Q: What does DFT (PBE) give for PtNi3Ge2Si2 (space group Pm) (+0.5% uniaxial strain along [010])?
A: The DOS near EF (about ±0.4 eV) is 0.303 states/eV per atom.

Task: estimate the DFT (PBE) result for FeLa2O6Sc (space group P4/mmm).
Answer: magnetic moment 0.3 μB per atom

Task: estimate the PET-MAD-S 1.6 (machine-learned potential) result for NbPF (space group Cmmm) (-2.4% uniaxial strain along [010]).
Answer: strain energy per atom 8.782 meV per atom and longitudinal stress in uniaxial tension (+) or compression (−) -7.184 GPa

Task: estimate the DFT-LDA result for MgO (space group Fm-3m) (-0.8% uniaxial strain along [111]).
Answer: low-frequency dielectric constant 9
Measurements on unstrained MgO (periclase, Fm-3m) find a static permittivity of 9.8.

Q: What does DFT (PBE) give for BaO6PbZr2 (space group P4/mmm) (+2% [100] uniaxial strain)?
A: The calculated smallest direct gap is 3.443 eV.

Task: estimate the DFT (PBE) result for FeMnPdPt (space group P4mm) (using the MnFePtNi cell parameters).
Answer: magnetic moment 1.8 μB per atom

Task: estimate the HSE06@PBE result for ClLiO3 (space group P21/m).
Answer: calculated bandgap energy 6.7 eV

Task: estimate the RPBE result for AlFeMnNi (space group F-43m) (remark: doubtful: it includes the strain energy of another functional's geometry).
Answer: formation energy from the elements -0.2 eV atom⁻¹

Q: What does DFT (PBE) give for Mn2PBr (space group Cm)?
A: The DOS near EF (about ±0.4 eV) is 0.394 states/eV per atom and the largest atomic spin magnetic moment is 3.644 μ_B.

Q: What does DFT (PBEsol) give for CrSeTe (space group P3m1)?
A: The DOS near EF (about ±0.2 eV) is 0.520 states/eV per atom, the avg. Fermi velocity vF is 4.373 10⁵ m/s, the degree of spin polarisation around EF is 55.40 % and the largest atomic spin magnetic moment is 2.460 μ_B.

Task: estimate the PET-OMat-S (machine-learned potential) result for Co3Nb2Ru3 (space group P-4m2) (+1% [100] uniaxial strain, lateral dimensions fixed).
Answer: strain energy per atom 1.210 meV per atom and longitudinal stress in uniaxial tension (+) or compression (−) 2.876 GPa

Q: What does PBE+D3 give for Ga3InS4 (space group P3m1) (using the InGa3Se4 cell parameters)?
A: The conduction-band effective mass is 0.17 m_0.

Q: What does PET-OMAD-S (machine-learned potential) give for wurtzite indium monoarsenide?
A: The GH is 24.31 GPa, the VRH-averaged elastic modulus E is 63.16 GPa, the elastic stiffness constant C11 is 86.51 GPa, the elastic stiffness constant C12 is 39.99 GPa, the elastic stiffness constant C13 is 29.89 GPa and the elastic stiffness constant C33 is 98.69 GPa.
When InAs (F-43m) is measured, the shear modulus is 30.5 GPa (isotropic average) and the Young's modulus is 74 GPa.

Task: estimate the DFT (PBEsol) result for MoSn2 (space group P6222) (ε_biax = +1.6% in the (0001) plane, all other strains zero).
Answer: average nearest-neighbor distance 2.893 angstrom, shortest Sn–neighbor distance in the first coordination shell 2.893 angstrom and largest Sn–ligand distance in the first coordination shell 3.095 angstrom

Q: What does WC give for AlSe8V4 (space group F-43m) (remark: doubtful: it includes the strain energy of another functional's geometry)?
A: The formation energy from the elements is -0.8 eV atom⁻¹.

Task: estimate the rigid-ion Morse (force field) result for cubic perovskite barium metatitanate (+1% [111] uniaxial strain).
Answer: atomic volume 13 Å³ per atom
Experimentally, unstrained BaTiO3 (Pm-3m) has a volume of 13.14 Å³/atom (298 K, diffraction).